DFT results

Ta2W2MoN5 (P-6m2); r2SCAN; length of lattice vector a: 2.898 Å; c lattice constant: 14.40 Å
CaNiRuGe₂ (#119); r2SCAN; length of lattice vector a: 4.032 Å; c lattice constant: 10.53 Å
Pt₄GaSi (#123), substitutional Cu impurity at the Ga site, 1 out of 4; r2SCAN; length of lattice vector a: 4.045 Å; c lattice constant: 5.783 Å; ⟨dNN⟩ (dopant site, 8-fold coordination): 2.509 Å; ΔV_atom/V_atom: -0.394 %
Ca2Nb2O7 (Fd-3m), Bi substituting for Ca, 1 in 8; r2SCAN; length of lattice vector a: 10.46 Å; ⟨dNN⟩ (dopant site, 2-fold coordination): 2.274 Å; ΔV_atom/V_atom: 0.601 %
In6N5As (Cm); r2SCAN; length of lattice vector a: 6.322 Å; lattice constant b: 11.01 Å; c lattice constant: 6.312 Å
TiS (#187), substitutional Sc impurity at the Ti site, 1 out of 18; r2SCAN; length of lattice vector a: 3.278 Å; c lattice constant: 3.225 Å; ⟨dNN⟩ (dopant site, 6-fold coordination): 2.528 Å; ΔV_atom/V_atom: 1.162 %
ScAlO₃ perovskite, substitutional Ge impurity at the Al site, 12.5% Ge substitution; HSE06; length of lattice vector a: 5.246 Å; lattice constant b: 7.292 Å; c lattice constant: 4.949 Å; ⟨dNN⟩ (dopant site, 6-fold coordination): 2.019 Å; ΔV_atom/V_atom: 2.350 %
ZnO₂ (#205), substitutional Na impurity at the Zn site, 1 out of 16; r2SCAN; length of lattice vector a: 4.885 Å; ⟨dNN⟩ (dopant site, 6-fold coordination): 2.250 Å; ΔV_atom/V_atom: 0.760 %
MgZn₅S₂Se₄ (#8); r2SCAN; length of lattice vector a: 20.61 Å; lattice constant b: 3.971 Å; c lattice constant: 6.516 Å
Ta₄MoS₃Se₇ (#8), substitutional I impurity at the S site (site 3 of 3), 1 out of 9; r²SCAN+D3(BJ); length of lattice vector a: 5.869 Å; lattice constant b: 3.388 Å; c lattice constant: 32.06 Å; ⟨dNN⟩ (dopant site, 3-fold coordination): 2.829 Å; ΔV_atom/V_atom: 1.652 %
Sn₃PtS₃Se₅ (#156); r²SCAN+rVV10; length of lattice vector a: 3.733 Å; c lattice constant: 23.68 Å
Sr3Ta2TiO9 (P-3m1), N substituting for O (next to 2 Ta), 11.1% N; r2SCAN; length of lattice vector a: 5.646 Å; c lattice constant: 6.914 Å; ⟨dNN⟩ (dopant site, 2-fold coordination): 1.966 Å; ΔV_atom/V_atom: -0.143 %
ordered Hf₀.₅Ti₀.₅IrCoZn (#115); r2SCAN; length of lattice vector a: 4.266 Å; c lattice constant: 6.061 Å
wurtz-stannite Cu₂CdSiSe₄, substitutional O impurity at the Se site (site 2 of 3), 1 out of 16; r2SCAN; length of lattice vector a: 7.980 Å; lattice constant b: 6.868 Å; c lattice constant: 6.523 Å; ⟨dNN⟩ (dopant site, 4-fold coordination): 2.584 Å; ΔV_atom/V_atom: -0.307 %
CrHfAs₂ (#164), substitutional Ta impurity at the Hf site, 1 out of 8; r2SCAN; length of lattice vector a: 3.694 Å; c lattice constant: 6.203 Å; ⟨dNN⟩ (dopant site, 8-fold coordination): 2.782 Å; ΔV_atom/V_atom: -0.858 %
Y8Si3PTe4 (R-3m), Gd substituting for Y (next to 3 Si and 3 Te), 1 in 16; PBEsol; length of lattice vector a: 8.296 Å; c lattice constant: 20.93 Å; ⟨dNN⟩ (dopant site, 6-fold coordination): 2.975 Å; ΔV_atom/V_atom: 0.155 %
CrMoCN (#156); r2SCAN; length of lattice vector a: 2.800 Å; c lattice constant: 10.82 Å; calculated density: 7.865 g/cm³; mean nearest-neighbor separation: 2.082 Å; min. internuclear distance: 2.043 Å
Pb₂RuBiO₆, film with its surfaces parallel to the (001) planes, thickness ≈ 8 Å, indices referred to the ordered cell; PBEsol (remark: not the ground state); length of lattice vector a: 5.659 Å; lattice constant b: 6.066 Å; mean nearest-neighbor separation: 2.041 Å; out-of-plane distance between the outermost atoms: 7.509 Å
NaTePO₅ (#2); HSE06; length of lattice vector a: 5.796 Å; lattice constant b: 6.564 Å; c lattice constant: 7.001 Å
UCu₂As₂ (#164), substitutional Sn impurity at the As site, 1 out of 18; PBEsol; length of lattice vector a: 4.021 Å; c lattice constant: 6.474 Å; ⟨dNN⟩ (dopant site, 4-fold coordination): 2.558 Å; ΔV_atom/V_atom: 1.001 %
ordered GaTe₀.₁₂₅Se₀.₆₂₅S₀.₂₅ (#1), substitutional Ge impurity at the Ga site (site 6 of 8), 1 out of 16; rVV10; length of lattice vector a: 3.865 Å; lattice constant b: 6.670 Å; c lattice constant: 16.56 Å; ⟨dNN⟩ (dopant site, 4-fold coordination): 2.586 Å; ΔV_atom/V_atom: 0.813 %
MnB2 (P6/mmm); PBEsol; length of lattice vector a: 2.985 Å; c lattice constant: 2.880 Å [experiment: a = 3.007, c = 3.037 Å (diffraction)]
Mg2Ni3In3 (P63/mcm), Cd substituting for In, 1 in 12; r2SCAN; length of lattice vector a: 7.496 Å; c lattice constant: 5.449 Å; ⟨dNN⟩ (dopant site, 15-fold coordination): 3.077 Å; ΔV_atom/V_atom: -0.347 %
SrLa₂ZrO₆ (#146), substitutional N impurity at the O site (next to 1 Zr), 16.7% N substitution; HSE06; length of lattice vector a: 6.021 Å; c lattice constant: 15.56 Å; mean dopant–nearest-neighbour distance: 2.213 Å; ΔV_atom/V_atom: 2.751 %
YScIn₂N₄ (#99), substitutional Hg impurity at the In site (site 1 of 2), 1 out of 8; r2SCAN; length of lattice vector a: 3.343 Å; c lattice constant: 9.289 Å; ⟨dNN⟩ (dopant site, 6-fold coordination): 2.457 Å; ΔV_atom/V_atom: 0.720 %
GaAl3As2Sb2 (R3m); r2SCAN; length of lattice vector a: 4.194 Å; c lattice constant: 41.15 Å
TiPdZn₂ (#216), substitutional Ag impurity at the Pd site, 1 out of 8; r2SCAN; length of lattice vector a: 6.154 Å; ⟨dNN⟩ (dopant site, 8-fold coordination): 2.692 Å; ΔV_atom/V_atom: 0.602 %
HfWSi (#62), substitutional Li impurity at the W site, 1 out of 8; r2SCAN; length of lattice vector a: 6.862 Å; lattice constant b: 3.525 Å; c lattice constant: 8.141 Å; ⟨dNN⟩ (dopant site, 6-fold coordination): 2.612 Å; ΔV_atom/V_atom: -0.180 %
ordered In₀.₆₂₅Ga₀.₃₇₅As (#156), substitutional Fe impurity at the Ga site, 1 out of 6; r2SCAN; length of lattice vector a: 8.383 Å; c lattice constant: 6.894 Å; ⟨dNN⟩ (dopant site, 4-fold coordination): 2.468 Å; ΔV_atom/V_atom: -0.168 %
ordered Zn₀.₅Cd₀.₅SnAs₁.₅Sb₀.₅ (#1); r2SCAN; length of lattice vector a: 6.106 Å; lattice constant b: 6.119 Å; c lattice constant: 7.419 Å; calculated density: 5.579 g/cm³; mean nearest-neighbor separation: 2.561 Å; mean separation ⟨d⟩ between cadmium and its 4 closest neighbors: 2.685 Å
RhPt2CuAl8 (P422), Pd substituting for Pt (next to 8 Al and 2 Cu), 1 in 4; r2SCAN; length of lattice vector a: 5.986 Å; c lattice constant: 5.209 Å; ⟨dNN⟩ (dopant site, 10-fold coordination): 2.605 Å; ΔV_atom/V_atom: -0.017 %
TiRu₆Al₅ (#12); r2SCAN; length of lattice vector a: 4.242 Å; lattice constant b: 12.70 Å; c lattice constant: 5.998 Å